Simulation summary

Calculations on Hf<sub>2</sub>GeSiTe<sub>2</sub> (space group P-4m2) with GGA-PBE (remark: doubtful: it relaxed to a cell whose proportions differ from the given one's by over 8%) yield a volume of 23 Å³/atom.
With GGA-PBE, we obtain for Li3TlTe3 (space group Pm-3m) (-0.5% biaxial strain in the (111) plane) a volume of 31 Å³/atom.
With GGA-PBEsol, we obtain for ordered Mg<sub>0.125</sub>Zn<sub>0.875</sub>Te (space group Pm) a volume of 29 Å³/atom.
With GGA-PBE, we obtain for Sn<sub>2</sub>Ni<sub>4</sub>Ba (space group I4/mcm) a volume of 18 Å³/atom.
Calculations on TiW<sub>3</sub>S<sub>4</sub>Se<sub>4</sub> (space group P-6m2) with PBE+D3(BJ) yield a volume of 19 Å³/atom.
Calculations on CSi13 (space group R3) with r²SCAN yield a volume of 18 Å³/atom.
With GGA-PBE, we obtain for Sn<sub>8</sub>AuNi (space group C222) ((001)-plane biaxial strain: -1%) a volume of 25 Å³/atom.
With r²SCAN, we obtain for NbWCSi (space group R3m) a volume of 14 Å³/atom.
With GFN1-xTB (tight binding), we obtain for ordered WSe<sub>1.25</sub>S<sub>0.75</sub> (space group Cm) a volume of 18 Å³/atom.
With DFT-LDA, we obtain for Pb3C2Ge (space group P3m1) a volume of 22 Å³/atom.
With GGA-PBE, we obtain for W<sub>2</sub>CuLi<sub>2</sub>O<sub>8</sub> (space group P-1) (under uniaxial strain of -1.5% in the [100] direction) a volume of 11 Å³/atom. As measured, unstrained W2CuLi2O8 (P-1) has a volume of 10.64 Å³/atom (diffraction).
With SevenNet-l3i5 (machine-learned potential), we obtain for Re3Mn3In2C2 (space group P4mm) (-0.5% biaxial strain in the (110) plane) (remark: not the ground state) a volume of 14 Å³/atom.
Calculations on GeSi<sub>2</sub>O<sub>6</sub> (space group C2) (under uniaxial strain of +1.6% in the [100] direction) with rigid-ion Morse (force field) yield a volume of 14 Å³/atom.
With PET-OMat-S (machine-learned potential), we obtain for AlGa<sub>2</sub>In<sub>2</sub>As<sub>5</sub> (space group R3m) a volume of 26 Å³/atom.
With GGA-PBEsol, we obtain for SnSi3C2Ge2 (space group Pmm2) (-1.5% uniaxial strain along [010]) a volume of 16 Å³/atom.
With PET-OMAD-S (machine-learned potential), we obtain for TaW2MoN4 (space group P3m1) (+1.2% biaxial strain in the (0001) plane) a volume of 12 Å³/atom.